First-principles data

According to r2SCAN, the (120) surface of NaWO3 in Pnma (remark: perhaps lowered by a distortion) has a surface energy per unit area of 1.43 J m⁻². At the r2SCAN level, a Tc3RuO(0001) slab in P-3m1, no. 164 shows a work function of 6.92 eV. According to r2SCAN, a BaSr2Mg2Cu2As2P2(11-23) slab in P-3, no. 147 has an E_vac − E_VBM of 3.27 eV. At the PBEsol level, Ir2ZnGe in Fm-3m shows a compression modulus of 246 GPa. According to the study of adsorption in HSE06+D4 (starting from r2SCAN's structures), an AgCuZnSiS4(110) slab in I-4, no. 82 (slab: large) has a HSE06-D4 adsorption energy of H2O of -1.15 eV. According to band alignment in G0W0 (on r2SCAN's bands), a Mg3Nb6O11(0001) slab in P-3m1, no. 164 has a quasiparticle ionisation energy (IE) from G_0W_0 of 4.06 eV and a G0W0 electron affinity of the most stable surface of 2.86 eV. At the G0W0 from r2SCAN level, GaGeAsO6 in P312, no. 149 (atoms: as cut) shows a quasi-particle gap from single-shot GW of 4.50 eV. According to r2SCAN, He_{i} in NiRhP6 in C2/m, no. 12 has a binding energy of an extra helium atom to the host lattice of -0.14 eV, a volume change on inserting one He atom of 0.8 Å^3 and a net spin moment change of the simulation cell after inserting one helium atom of 0.07 Bohr magnetons. At the HSE06 level, epsilon-Bi2O3 shows a theoretical Eg^dir of 3.27 eV. Measurements on Bi2O3 (β, tetragonal, P-421c) find a band gap of 2.58 eV. At the r2SCAN level, a LiMg4RhF12(310) slab in P21, no. 4 shows an internal bond length r of CO(ads) of 1.130 Å. At the r2SCAN level, a Rh2O3(II)-type Al2O3(100) slab shows a surface energy per unit area of 1.59 J m⁻². In experiments on Al2O3 (phase not stated), the mean surface energy is 0.905 J/m² (polycrystal). At the r2SCAN level, TiV3W6Hg2 in P-1, no. 2 shows a D_calc of 14.23 g/cm^3, a crystal binding energy relative to isolated atoms of 5.68 eV atom⁻¹ and a total density of states (TDOS) at EF of 0.508 per eV per atom. According to r2SCAN, Ni3Ga2Al in P212121, no. 19 has a formation energy per atom of -0.48 eV atom⁻¹. At the r2SCAN level, Li2MgHf2N4 in R-3m, no. 166 shows a D_calc of 7.95 g/cm^3, a decomposition energy ΔEd (compound minus competing phases) of 9 meV/atom and a crystal binding energy relative to isolated atoms of 5.57 eV atom⁻¹. According to r2SCAN+rVV10, NaLiLa6Co4Zn2B4 in P4mm, no. 99 (treated as non-magnetic) has a D_calc of 5.63 g/cm^3, a crystal binding energy relative to isolated atoms of 4.55 eV atom⁻¹ and a total density of states (TDOS) at EF of 0.694 per eV per atom. According to r2SCAN, the (310) surface of VMo2Si6 in Immm has a work function of 4.05 eV. At the r2SCAN+rVV10 level, Tl3(SeO4)2 in R-3m, no. 166 shows a V/N of 15.8 Å3/atom. At the r2SCAN level, Sc3O4F in C2/m, no. 12 shows a net magnetization of 0.00 Bohr magnetons per atom. According to r2SCAN+U+rVV10, B-V2O5 in C2/c, no. 15 has a D_calc of 4.29 g/cm^3 and a decomposition energy ΔEd (compound minus competing phases) of 25 meV/atom. As measured, V2O5 (orthorhombic, Pmmn) has a density of 3.35 g/cm³. According to r2SCAN, FeRuAl4 in F222, no. 22 has a D_calc of 5.49 g/cm^3, a decomposition energy ΔEd (compound minus competing phases) of 47 meV/atom and a crystal binding energy relative to isolated atoms of 4.68 eV atom⁻¹. According to GW (G0W0 from r2SCAN), wurtzite BAs in P63mc, no. 186 (start: r²SCAN) has a theoretical band gap Eg of 1.99 eV. Experiment gives BAs (cubic (zinc blende), F-43m) a band gap of 1.82 eV (single crystal, 300 K, UV-visible absorption). According to r2SCAN+rVV10, Mg3(BO3)2 in Pnnm has a D_calc of 3.14 g/cm^3, a decomposition energy ΔEd (compound minus competing phases) of -12 meV/atom and a crystal binding energy relative to isolated atoms of 6.11 eV atom⁻¹. Experiment gives Mg3(BO3)2 (Pnnm) a density of 3.099 g/cm³ (kotoite, calculated from X-ray cell). According to r2SCAN, Rb2GeO3 in Cmc21 has a V/N of 20.1 Å3/atom. Experimentally, Rb2GeO3 (P21/c) has a volume of 19.72 Å³/atom (diffraction). At the r2SCAN+U level, Mg3VO4 in Pm-3m, no. 221 shows a largest local moment of 2.19 Bohr magnetons, a net magnetization of 0.00 T and an E(lowest non-FM order) − E(FM) of -107 meV per magnetic atom.